## orthorhombic Ta3Mo5 (Cmmm, #65)
PET-MAD-S 1.6 (machine-learned potential) results
remark: without LO-TO splitting
maximum zone-center phonon frequency (no LO-TO splitting): 228 1/cm

## monoclinic ordered Mg0.25Cd0.5Zn0.25Se (Pm, #6), pressurized to 0.5 GPa
PBEsol results
remark: without LO-TO splitting
maximum zone-center phonon frequency (no LO-TO splitting): 279 1/cm

## rhombohedral ScAlPAs (R3m, #160)
r²SCAN+D3(BJ)-ATM results
remark: without LO-TO splitting
maximum zone-center phonon frequency (no LO-TO splitting): 428 1/cm

## tetragonal AgCd2AlTe4 (I-42m, #121), pressurized to 1.5 GPa
PET-MAD-S 1.6+D3(BJ) (machine-learned potential) results
volume: 31.2 Å³ per atom

## cubic MgTiIrGa (F-43m, #216)
r2SCAN results
formation energy per atom: -0.66 eV/atom

## triclinic LiNbO3 (lithium niobate) (P-1, #2)
PET-MAD-S 1.6 (machine-learned potential) results
volume: 12.2 Å³ per atom
observed: LiNbO3 (R3c): volume = 10.62 Å³/atom (293 K, diffraction)

## monoclinic Ta2S5 (C2/c, #15)
r²SCAN+D3(BJ)-ATM results
remark: doubtful
static k value: 55.5

## tetragonal Ge2HfO4 (P42/mbc, #135)
MACE-MPA-0 (machine-learned potential) results
B_0: 53 GPa

## tetragonal Ga4BAs5 (I-4m2, #119), -2% [100] uniaxial strain
HSE06 results
volume: 20.6 Å³ per atom

## monoclinic ordered Ba0.25Sr0.5Ca0.25S (P2/m, #10)
PBEsol results
remark: without LO-TO splitting
maximum zone-center phonon frequency (no LO-TO splitting): 261 1/cm

## monoclinic NaGaSTe (Cc, #9)
WC results
formation energy per atom: -0.78 eV/atom

## ZnIn2TiO6 (R3), -1.5% uniaxial strain along [0001]
r2SCAN results
remark: without LO-TO splitting
maximum zone-center phonon frequency (no LO-TO splitting): 681 1/cm